Computed values

1. LaSeO3Cl (space group P21/m): BEEF-vdW volume 24.3 Å³ per atom
2. Ga3AlAs2Sb2 (space group P3m1): LDA volume 25.0 Å³ per atom
3. trigonal Nb7MoC4 (space group P3m1, trigonal): r²SCAN+D3(BJ)-ATM volume 13.8 Å³ per atom
4. MgBr2 (space group R-3m): HSE06+D3 volume 27.4 Å³ per atom
5. LaFeSi3 (space group I4mm): PET-OMat-S (machine-learned potential) volume 17.1 Å³ per atom
6. rhombohedral NaLi2BiBr6 (space group R-3, rhombohedral), (0001)-plane biaxial strain: +1.5%: r²SCAN+SOC volume 29.8 Å³ per atom
7. rhombohedral In4AlP2Sb3 (space group R3m, rhombohedral): PBEsol+D3(BJ) volume 28.8 Å³ per atom
8. double perovskite Ba2ScNbO6, at 4 GPa: SCAN+rVV10 volume 13.6 Å³ per atom
9. trigonal Ag2Al7 (space group P-31m, trigonal): PET-OMat-S (machine-learned potential) volume 16.7 Å³ per atom
10. W6PtGa (space group Pm-3): HSE06 volume 15.4 Å³ per atom
11. D022 tantalum trialuminide (space group I4/mmm, tetragonal): LDA volume 15.2 Å³ per atom; vs expt.: volume = 15.75 Å³/atom (293 K, diffraction)
12. orthorhombic Ta2WMoP4 (space group Pmm2, orthorhombic): r²SCAN volume 15.1 Å³ per atom
13. monoclinic Zn5NiO6 (space group C2/m, monoclinic): HSE06 volume 9.7 Å³ per atom
14. tetragonal V3Mo5 (space group P4/mmm, tetragonal): OFR2 volume 14.5 Å³ per atom
15. Ba2Zn2PSbF2 (space group P4mm): r²SCAN volume 22.3 Å³ per atom
16. tetragonal KAuC2 (space group P4/mmm, tetragonal): TM volume 22.7 Å³ per atom